{"formula": "Pd7TlH", "sg": "F-43m", "xc": "r2SCAN", "net magnetization [μB per atom]": 0.00}
{"formula": "NaGe2N3", "sg": "Cmc21", "case": "start: r²SCAN", "xc": "G0W0 from r2SCAN", "smallest vertical quasi-particle gap at the G₀W₀ level with an r²SCAN reference [eV]": 4.57, "r2SCAN-based G0W0 direct–fundamental gap difference [eV]": 0.16}
{"formula": "wolframite-type zinc molybdenum oxide", "xc": "r2SCAN+rVV10", "calculated density [g/cm^3]": 5.79, "energy relative to competing phases [meV per atom]": -60, "cohesive energy (E_coh) [eV atom⁻¹]": 5.21, "measured": "ZnMoO4 (P-1): density = 4.34 g/cm³"}
{"formula": "V2CN", "sg": "P63/mmc", "xc": "r2SCAN+rVV10", "net magnetization [μB per atom]": 0.00}
{"formula": "cubic BN, doped with 10^18.4 cm⁻³ Be, grown at 1700 °C with anion share 1 and 10^0 bar of hydrogen", "xc": "r2SCAN", "remark": "hydrogen from H2 or its compound with the anion, whichever gives it the lower chemical potential", "log10 of the free hole concentration p in cm⁻³": 17.72, "supersaturation in energy terms [eV]": -1.08}
{"formula": "cubic double perovskite barium magnesium tungstate (111)", "xc": "r2SCAN", "γ_surf [J/m²]": 1.24}
{"formula": "alpha-UO3", "sg": "P-3m1", "xc": "HSE06", "calculated band gap [eV]": 3.05, "measured": "UO3 (P-3m1): band gap = 2.26 eV (film, UV-vis spectroscopy)"}
{"formula": "BaPd2Ga2", "sg": "I4/mmm", "xc": "PBEsol", "net magnetization [μB per atom]": 0.00}